Calculated properties

Compound	Space group	System	Theory	Remark	Result	expt.
IrNiCu2	P4mm	-	DFT-r2SCAN	-	resistivity from phonons at 300 K (in the basal plane) 15.89 μΩ cm; resistivity from phonons at 300 K (along c) 27.60 μΩ cm; electron-phonon coupling constant λ 0.380; electrons' mean free path at 300 K 5.208 nm	-
BrC3N	P21/m	-	DD-r2SCANH	-	calculated band gap 6.5 eV	-
InO4V	I41/a	-	DFT-PBEsol	without LO-TO splitting	top optical phonon 814 cm-1	InO4V (Cmcm): highest zone-centre phonon = 918 cm⁻¹ (Raman)
Ge2Pt	Fm-3m	-	DFT-HSE06	without LO-TO splitting	top optical phonon 177 cm-1	-
AcScWO6	P312	-	r2SCAN+D3(BJ)	-	lowest optical phonon at the zone centre (negative if imaginary) 83.66 cm⁻¹; mean electronic relative permittivity 4.189; long-wavelength refractive index (mean over directions) 2.047; birefringence (extraordinary less ordinary index) -0.126	-
Mo2NiPt	I4/mmm	-	DFT-PBEsol	without LO-TO splitting	top optical phonon 226 cm-1	-
MgSnP2O8	C2/m	-	DFT-r2SCAN	-	mean electron mass 0.56 m_e	-
BSe	R-3m	-	PBEsol on HSE06 bands + SOC	doubtful	electron mobility at 300 K (along c) 382.0 cm²/(V s); hole mobility at 300 K (mean over directions) 293.8 cm²/(V s); hole mobility at 300 K (along c) 518.2 cm²/(V s)	-
Br4GeK2	C2/m	(001) biaxial strain, ε∥ = +1%, ε⊥ = 0	DFT-r2SCAN	-	mean distance to the nearest neighbour 2.972 Å; shortest distance from Ge to its first shell of neighbours 2.795 Å; longest distance from Ge to its first shell of neighbours 2.867 Å	-
Ca2PdH4	I4/mmm	-	DFT-HSE06	-	calculated smallest direct gap 1.256 eV; hole mass (harmonic mean over directions) 0.723 m_e; shear modulus (Hill average) 28.72 GPa; Young's modulus (Hill average) 71.77 GPa; elastic constant C11 102.9 GPa; elastic constant C12 13.79 GPa	-
Bi3O2S3	I4/mmm	-1.5% [100] uniaxial strain	r2SCAN+D3(BJ)-ATM	-	calculated band gap 0.4 eV	-
Cd3MgTe4	P3m1	-	B3PW91	-	volume 35 Å³/atom	-
Mg2HfZrN4	P2/m	+3.6% biaxial strain in the (010) plane	DSH	-	calculated band gap 2.1 eV	-
Nb4S3Se5	P3m1	-1.2% uniaxial strain along [1-100]	r2SCAN+D3(BJ)	doubtful: two programs disagree under rVV10	lattice constant c 25.34 Å	-
ZrMoS2SeTe	P1	-	r2SCAN+D3(BJ)	-	lattice constant a 3.470 Å; lattice constant b 6.072 Å; lattice constant c 6.633 Å; density 5.718 g/cm³; mean distance to the nearest neighbour 2.523 Å; mean distance from Mo to its 6 nearest neighbours 2.561 Å	-
CoIr3Sc6Sn2	I4mm	-	DFT-PBEsol	-	net moment 0.0 μB/atom	-